Calculated properties

| Formula | Space group | System | lab value | Functional | Remark | Result |
|---|---|---|---|---|---|---|
| BiCl₃ | P6₃/m | - | - | WC | - | average electron effective mass 0.72 m0 |
| In₂SiGeO₇ | Cm | -0.8% strain applied along the [001] axis | - | MACE-MPA-0 (machine-learned potential) | - | mean atomic volume 13 Å³/atom |
| Mn3CuZn4 | Im-3m | -3% biaxial strain in the (111) plane, other dimensions held | - | DFT-PBE | - | average nearest-neighbor distance 2.532 Å; min. Zn–1NN distance 2.532 Å; longest Zn bond length in the first coordination shell 2.602 Å |
| Hf₂SSe₃ | - | two-dimensional (2D) nanosheet | - | PBE+D3(BJ) | - | ionisation energy 5.6 eV |
| CdZnO₂ | P3m1 | - | - | DFT (LDA) | - | mean atomic volume 14 Å³/atom |
| MoSTe | P3m1 | under biaxial strain of +1.5% in the (0001) plane | - | rev-vdW-DF2 | - | mean atomic volume 22 Å³/atom |
| Sr₂SbVO₆ | Pm | - | - | vdW-DF-C09 | - | net magnetization 0.1 μ_B/atom |
| SnSi₂ | I4̄m2 | under biaxial strain of -0.75% in the (001) plane | - | PET-OMAD-S (machine-learned potential) | - | ΔE vs. the undeformed cell 0.871 meV atom⁻¹; average of the two in-plane principal stresses (tension taken as positive) -0.768 GPa |
| NaAgO | P4/mmm | - | - | SevenNet-l3i5 (machine-learned potential) | - | lowest zone-centre optic mode frequency (negative when imaginary) 121.0 1/cm |
| Ga₂PAs | R3m | with the lattice vectors of In₂PAs | - | PET-OMat-S+D3(BJ) (machine-learned potential) | without LO-TO splitting | highest optical phonon frequency at Γ 266 1/cm |
| AuCuSn2 | P-3m1 | - | - | PET-OMat-S (machine-learned potential) | - | mean atomic volume 22 Å³/atom |
| Cd₄ZnO₅ | I4/m | - | - | DFT (r2SCAN) | - | mean atomic volume 12 Å³/atom |
| vacancy-ordered double perovskite Cs2PtBr6 | Fm-3m | - | optical gap 1.88 eV (powder) | DFT (r2SCAN) | - | calculated bandgap 1.6 eV |
| Ag2MgGeS4 | I-4 | - | - | PBE+D3(BJ) | - | formation energy per atom -0.6 eV/atom |
| Ga4BAs5 | R3m | - | - | PET-OMAD-S (machine-learned potential) | without LO-TO splitting | highest optical phonon frequency at Γ 619 1/cm |
| InGa2AlP4 | Pm | -1% uniaxial strain along [001] | - | DFT-PBE | doubtful | average electron effective mass 0.18 m0 |
| InBPSb | R3m | - | - | PET-OMAD-S (machine-learned potential) | without LO-TO splitting | highest optical phonon frequency at Γ 679 1/cm |
| γ-Nb₄N₃ | I4/mmm | +3% equibiaxial strain in (100), other strain components zero | - | DFT-PBEsol | - | density of states within about 0.2 eV of the Fermi energy 0.436 states/eV per atom; ΔE vs. the undeformed cell 46.04 meV atom⁻¹; average of the two in-plane principal stresses (tension taken as positive) 19.51 GPa |
| anatase-type ZrO₂ | - | - | ZrO2 (phase not stated): static permittivity 25 | DFT-PBE | - | static dielectric constant 17 |
| Sn2STe | - | sheet | - | DFT-PBE | - | EA 3.5 eV |
| BiInS₃ | - | two-dimensional (2D) nanosheet | - | DFT-PBE | - | calculated direct band gap 1.863 eV |
| HgZnSeTe | P3m1 | - | - | Stillinger-Weber (force field) | without LO-TO splitting | highest optical phonon frequency at Γ 291 1/cm |
| MgTiO3 | Imma | - | - | DFT (LDA) | doubtful | average electron effective mass 0.82 m0 |
| PbCdS2 | R3m | - | - | DFT (r2SCAN) | doubtful: it includes the strain energy of another functional's geometry | formation energy per atom -0.6 eV/atom |
| LiAg₃ | I4/mmm | - | - | SCAN | - | density of states within about 0.2 eV of the Fermi energy 0.277 states/eV per atom; avg. Fermi velocity vF 11.28 10⁵ m/s |
| AuScCl₄ | C2/m | P = 6 GPa | - | PBE+D3(BJ) | without LO-TO splitting | highest optical phonon frequency at Γ 334 1/cm |
| Ti₆GaBSb | P6̄ | - | - | DFT-PBE | - | unit cell dimension a 7.002 Å; c lattice constant 3.406 Å; D_calc 5.620 g/cm³; average nearest-neighbor distance 2.546 Å; min. Ga–1NN distance 2.734 Å; longest Ga bond length in the first coordination shell 2.750 Å |
| TiNbGe₂Si₂ | F222 | - | - | PET-MAD-S 1.6 (machine-learned potential) | - | formation energy per atom -0.4 eV/atom |
| TlAlSb₂ | P4̄m2 | - | - | DFT-PBEsol | - | lowest zone-centre optic mode frequency (negative when imaginary) 34.52 1/cm |
| W₂MoReS₈ | Imm2 | -1.2% strain applied along the [100] axis | - | GFN1-xTB (tight binding) | doubtful: it relaxed to a cell whose proportions differ from the given one's by over 8% | mean atomic volume 17 Å³/atom |
| TiSnSe₄ | P2/m | - | - | DFT (r2SCAN) | - | calculated bandgap 0.0 eV |
| RuNi | P4/mmm | -1.5% uniaxial strain along [100] | - | BLYP | - | density of states within about 0.2 eV of the Fermi energy 1.327 states/eV per atom; avg. Fermi velocity vF 3.809 10⁵ m/s |